PET-MAD-S 1.6 (machine-learned potential) predicts that Zn3SiTe (space group Pmmm) (remark: doubtful: it relaxed to a cell whose proportions differ from the given one's by over 8%) has a V/N of 22.4 A^3/atom. PBEsol predicts that CoAg (space group Pm-3m) has a formation energy per atom of 0.57 eV/atom. PBE predicts that Li4InGe (space group P-6m2) has a formation energy per atom of -0.25 eV/atom. AM05 gives Hf3TiGe4 (space group Cmmm) a formation energy per atom of -0.58 eV/atom. r2SCAN predicts that Ag3Cu3Sn2 (space group Pm) (-1% uniaxial strain along [001]) has a DOS near E_F (about ±0.2 eV) of 0.246 states/eV per atom, a strain energy of 0.198 meV per atom and a uniaxial stress σ (positive in tension) of -0.434 GPa. PBE gives Ca4PdO6 (space group R-3c) an electron effective mass of 1.73 m₀. rev-vdW-DF2 gives In2B3As5 (space group Fmm2) (at 0.5 GPa) a V/N of 19.2 A^3/atom. PBE+U gives InFeF4 (space group C2/c) a V/N of 15.8 A^3/atom. SevenNet-0 (machine-learned potential) predicts that Ca2HfMnBi4 (space group P-4m2) (biaxial ε_∥ = +1.5%, (001) plane) has a strain energy of 2.492 meV per atom and an average in-plane normal stress (+ tensile, − compressive) of 0.932 GPa. rev-vdW-DF2 gives WSn3S3Se5 (space group P3m1) a formation energy per atom of -0.33 eV/atom. SevenNet-0 (machine-learned potential) gives Nb2WMoSe8 (space group Imm2) (remark: doubtful: it includes the strain energy of another functional's geometry) a formation energy per atom of -0.74 eV/atom. PET-OMat-S (machine-learned potential) gives InGa2N2As (space group P3m1) a wavenumber of the lowest-lying optical phonon at the Brillouin zone centre (negative if imaginary) of 57.14 cm-1. PBE predicts that Al2NP (space group R3m) (biaxial ε_∥ = +1.5%, (0001) plane) has a lattice constant a of 3.534 Å, a c lattice constant of 17.37 Å, a theoretical density of 2.625 g/cm³, a mean nearest-neighbour distance of 2.050 Å, a smallest first-neighbour distance of nitrogen of 1.910 Å and a longest center-to-vertex distance in the N coordination polyhedron of 2.105 Å. PBE predicts that Ga2InN3 (space group P63mc) has a formation energy per atom of -0.19 eV/atom. Experimentally, Si3N4 (P63/m) has a volume of 10.39 Å³/atom (200 K, diffraction). r2SCAN+D4 predicts that willemite-II Si3N4 (space group I-43d) has a V/N of 9.5 A^3/atom. revTPSS gives GeSnO3 (space group I4/m) (at 0.5 GPa) a calculated minimum direct band gap of 1.783 eV. PBEsol+D3(BJ) predicts that In4TeSeS2 (space group P3m1) has a V/N of 27.0 A^3/atom. r2SCAN predicts that BaNi2P2O8 (space group R-3) (+1.5% biaxial strain in the (10-10) plane) has a net spin moment of 0.00 μB/atom. PET-OMat-S (machine-learned potential) predicts that Mo2Ga3 (space group P4/m) (remark: without LO-TO splitting) has a highest-frequency Γ mode without LO–TO splitting of 263 cm-1. GFN1-xTB (tight binding) predicts that NbW2MoSe8 (space group Pmm2) (-1.5% biaxial strain in the (010) plane) has a DOS near E_F (about ±0.4 eV) of 0.312 states/eV per atom, a strain energy of 4.475 meV per atom and an average in-plane normal stress (+ tensile, − compressive) of -2.634 GPa. WC predicts that MnCoNi6 (space group P4/mmm) has a DOS near E_F (about ±0.2 eV) of 1.186 states/eV per atom, an electron spin polarization in an energy window around E_F of -62.33 % and a maximum spin magnetic moment on a single atom of 3.296 Bohr magnetons. PBE+D3(BJ) predicts that In2SeS (space group P3m1) (P3m1-ordered, unlike-pair fraction 33%) has a theoretical density of 5.064 g/cm³, a mean nearest-neighbour distance of 2.597 Å, a lattice constant a of 3.957 Å and a c lattice constant of 32.96 Å. LDA predicts that a 2D sheet of WMoS4 (under an in-plane biaxial strain of +4%) has an ionization energy of 5.87 eV. PBEsol gives Pt2Ru2GeSi3 (space group Pm) (remark: doubtful) a DOS near E_F (about ±0.2 eV) of 0.105 states/eV per atom. PBE predicts that G-phase Hf6Co16Ge7 has a maximum spin magnetic moment on a single atom of 0.000 Bohr magnetons. PBE gives GaAl3PAs3 (space group Cm) (+1.6% uniaxial strain parallel to [010]) a longest center-to-vertex distance in the P coordination polyhedron of 2.431 Å and a mean transverse strain ε_trans of -0.384 %. PBEsol predicts that Y3LuO6 (space group R3) (+3.6% biaxial strain in the (0001) plane) has an electron effective mass of 0.45 m₀. PBE+D3(BJ) gives cubic CsO4Cl (space group F-43m) (-1% uniaxial strain parallel to [110]) an electron effective mass of 0.57 m₀. PET-OMat-S (machine-learned potential) gives HgMg2Te3 (space group P3m1) a compression modulus of 34 GPa. As measured, unstrained SiC (24-layer polytype, R3m) has a volume of 10.37 Å³/atom (diffraction). r2SCAN+rVV10 gives SiC (space group P-6m2) (+1% uniaxial strain parallel to [1-100]) a V/N of 14.1 A^3/atom. PBEsol+D3(BJ) predicts that RbLaAu4O8 (space group I-4) has a calculated bandgap of 1.46 eV. PBE+D3(BJ) gives InGa7Se8 (space group P3m1) a hole effective mass (harmonic mean over directions) of 0.184 m₀.